Computed values

alpha-GeTe, (11-20) slab, 8.5 Å thick by RPBE → calculated E$_{g}$^dir 0.970 eV
2H-SnS$_{2}$ [P-3m1], 2D slab, 2 layers thick by HSE06 → calculated E$_{g}$^dir 2.611 eV [observed: bulk SnS2 (P-3m1): smallest direct gap 2.88 eV (optical measurement)]
GaPO$_{4}$ [I-4] by SCAN → calculated E$_{g}$^dir 5.628 eV [observed: GaPO4 (P3121): band gap 7.1 eV]
Zn$_{3}$O$_{2}$S [Imm2], (100) slab, 6.9 Å thick by HSE06@PBE → calculated E$_{g}$^dir 3.256 eV
zinc-blende GaAs [F-43m] by GLLB-SC → calculated E$_{g}$^dir 0.475 eV [observed: band gap 1.43 eV (sphalerite, at Γ)]
Al$_{2}$InScN$_{4}$ [P3m1], (11-20) slab, 6.6 Å thick by PBE → calculated E$_{g}$^dir 1.567 eV
orthorhombic Sb$_{2}$Se$_{3}$ [Pnma] by optB88-vdW → calculated E$_{g}$^dir 0.801 eV [observed: smallest direct gap 1.17 eV (orthorhombic, 298 K)]
3C-SiC [F-43m], (110) surface, 4.6 Å film, hydrogen-capped by PBE0@PBE → calculated E$_{g}$^dir 4.547 eV [observed: bulk SiC (3C, F-43m): smallest direct gap 6.0 eV (298 K)]
InSb, (110)-cut slab, film thickness ~9 Å by LDA → calculated E$_{g}$^dir 0.824 eV
quartz (SiO$_{2}$) [P3$_{1}$21], (0001) slab, 5.5 Å thick by HSE06+D3(BJ) → calculated E$_{g}$^dir 5.381 eV [observed: bulk SiO2 (P42/mnm): optical gap 8.75 eV (single crystal, 290 K, optical absorption threshold)]
Rb$_{2}$S, (111)-cut slab, film thickness ~9 Å by WC → calculated E$_{g}$^dir 2.428 eV
SnZrSe$_{4}$ [Imma], (110) slab, 5.4 Å thick by PBE → calculated E$_{g}$^dir 0.822 eV
orthorhombic GeS by HSE06@PBE → calculated E$_{g}$^dir 2.015 eV [observed: smallest direct gap 1.6 eV (single crystal, room-temperature absorption)]
Sb$_{2}$S$_{3}$ [Pnma], 2D slab, 2 layers thick by LDA → calculated E$_{g}$^dir 1.199 eV [observed: bulk Sb2S3 (Pnma): smallest direct gap 1.72 eV (single crystal, optical absorption)]
MgGeN$_{2}$ [P3m1] by HSE06+D3(BJ) → calculated E$_{g}$^dir 1.364 eV [observed: MgGeN2 (Pna21): band gap 4.28 eV (film, optical transmittance)]
ZrSnF$_{6}$ [P2/c] by PBE0@PBE → calculated E$_{g}$^dir 6.013 eV
In$_{3}$PAs$_{2}$ [P3m1], (11-20) slab, 4.3 Å thick by PBE → calculated E$_{g}$^dir 1.919 eV [observed: bulk In3PAs2 (alloy, F-43m): band gap 0.7 eV (0 K, transmission edge and photoluminescence)]
ZnMg$_{5}$O$_{6}$, (100)-cut slab, film thickness ~13 Å by HSE06@PBE → calculated E$_{g}$^dir 5.098 eV
Bi$_{4}$S$_{3}$Se$_{3}$ [C2/m], 2D slab, 2 layers thick by PBE+D3 → calculated E$_{g}$^dir 0.604 eV
SnHfO$_{4}$ [P2$_{1}$/m] by PBE0@PBE → calculated E$_{g}$^dir 5.109 eV
wurtzite ZnO [P63mc], (10-10) surface, 5.6 Å film by PBE → calculated E$_{g}$^dir 1.548 eV [observed: bulk ZnO (P63mc): band gap 3.37 eV (300 K)]
MgPbO2 [P4/nmm] by AM05 → calculated E$_{g}$^dir 1.847 eV
Sc$_{2}$S$_{2}$Se [I-4m2] by r²SCAN+D3(BJ) → calculated E$_{g}$^dir 0.823 eV
wurtzite ZnTe [P6$_{3}$mc], (10-10) slab, 7.4 Å thick by HSE06@PBE → calculated E$_{g}$^dir 2.617 eV [observed: ZnTe (P63mc): band gap 2.3 eV (nanostructure, micro-photoluminescence of single nanowires at room temperature)]